HISS gives rhombohedral Ga₅As₃Sb₂ (R3m) a theoretical smallest direct gap of 0.492 eV. In the lab, GaAs0.6Sb0.4 (alloy, F-43m) shows a band gap of 0.95 eV (298 K, E0 transition; flash-evaporated films and bulk samples, optical measurement).

evGW@r2SCAN predicts that orthorhombic ScGaAlN₃ (Imm2) has a theoretical smallest direct gap of 4.010 eV.

DFT-HSE06 gives orthorhombic Mg₂ZnO₃ (Immm) a theoretical smallest direct gap of 5.322 eV.

DD-r2SCANH+SOC gives orthorhombic RbCa₂Cl₅ (Immm) a theoretical smallest direct gap of 8.070 eV.

TASK predicts that rhombohedral Hg₃ZnS₃Te (R3m) has a theoretical smallest direct gap of 0.817 eV.

DFT-HSE06 gives rhombohedral Be₃CdS₃Se (R3m) a theoretical smallest direct gap of 1.932 eV.

evGW0@r2SCAN gives InAlN2 (R3m) (+0.8% biaxial strain in the (10-10) plane) a theoretical smallest direct gap of 1.807 eV. When Al0.5In0.5N (alloy, wurtzite, P63mc) is measured, the optical gap is 2.56 eV (film, sputtered on sapphire, degenerate n-type 10^20-10^21 cm-3, Burstein-Moss shifted).

DFT-PBEsol predicts that PNS (I212121) has a theoretical smallest direct gap of 2.510 eV.

DD-PBE0 gives rhombohedral CdSiF₆ (R3̄) (-2% isotropic strain within the (101̄0) plane) a theoretical smallest direct gap of 11.57 eV.

TASK predicts that ZrCoBi (F-43m) has a theoretical smallest direct gap of 2.045 eV.

mBJ predicts that orthorhombic Mg₃ZnSe₄ (Cmmm) has a theoretical smallest direct gap of 1.784 eV.

DFT (LDA) gives antifluorite Ca₂Ge (-0.75% isotropic strain within the (001) plane) a theoretical smallest direct gap of 0.488 eV.

r2SCANh gives rhombohedral SrLaNS (R3m) a theoretical smallest direct gap of 2.615 eV.

rVV10 predicts that trigonal TlBiCl₆ (P312) (with the lattice vectors of InBiCl₆) has a theoretical smallest direct gap of 1.911 eV.

HSE06+D3(BJ) predicts that trigonal BSe (P3̄m1) has a theoretical smallest direct gap of 3.998 eV.

GW (G₀W₀@HSE06) predicts that thortveitite-type Ca₂As₂O₇ (C2/m) has a theoretical smallest direct gap of 7.301 eV.

HISS gives monoclinic In₂BNP₂ (Cm) (under uniaxial strain of -2.25% in the [001] direction, other dimensions fixed) a theoretical smallest direct gap of 1.290 eV, an energy relative to the unstrained cell of 5.417 meV/atom and a uniaxial stress, positive in tension of -4.698 GPa.

LDA (VWN) predicts that rhombohedral LuGaO₃ (R32) has a theoretical smallest direct gap of 3.067 eV.

DFT-r2SCAN gives tetragonal NaBiF₄ (I4₁/amd) (with the lattice vectors of AgBiF₄) a theoretical smallest direct gap of 5.307 eV.

DFT-HSE06 predicts that MgCdTe2 (Pmc21) has a theoretical smallest direct gap of 2.376 eV.

CAM-B3LYP+SOC gives monoclinic YLu₂F₃Br₆ (C2/m) (uniaxial strain ∥ [001]: -1%) a theoretical smallest direct gap of 8.096 eV.

DFT (LDA) gives monoclinic Rb₂BaCd₂O₄ (C2/m) (with the lattice vectors of Cs₂BaCd₂O₄) a theoretical smallest direct gap of 1.324 eV.

HSE06+D3(BJ) gives rhombohedral SnZnSe₂ (R3m) (pressure: 2 GPa) a theoretical smallest direct gap of 0.850 eV.

HSE06+D3 gives rhombohedral ZnIn₂S₄ (R3m) (+1.5% isotropic strain within the (0001) plane) a theoretical smallest direct gap of 1.222 eV. When unstrained ZnIn2S4 (R3m) is measured, the band gap is 2.99 eV (single crystal, 91 K, optical absorption).

DFT-PBEsol predicts that monoclinic SrZrAs₂O₈ (C2/m) (pressure: 12 GPa) has a theoretical smallest direct gap of 3.685 eV.

B3PW91 gives tetragonal MgAg₂SnS₄ (I4̄2m) a theoretical smallest direct gap of 1.956 eV.

B3LYP predicts that tetragonal MgSnO₂ (I4mm) (-0.5% isotropic strain within the (100) plane) has a theoretical smallest direct gap of 3.559 eV.

evGW@r2SCAN gives orthorhombic SiTe (Cmc2₁) a theoretical smallest direct gap of 1.323 eV.

GFN1-xTB (tight binding) predicts that 2H-WSe₂ (+1.8% shear, axes [112̄0] and [0001]) has a theoretical smallest direct gap of 1.970 eV. In the lab, unstrained WSe2 (P63/mmc) shows a smallest direct gap of 1.62 eV (300 K, piezoreflectance).

vdW-DF-C09 gives monoclinic PNO (Cc) (-1.5% isotropic strain within the (001) plane) a theoretical smallest direct gap of 5.467 eV.

DFT-HSE06 gives orthorhombic CaZn₄Se₄Te (Imm2) a theoretical smallest direct gap of 2.035 eV.

DFT-r2SCAN gives orthorhombic GeSi₅ (Imm2) (pressure: 2 GPa) a theoretical smallest direct gap of 1.232 eV.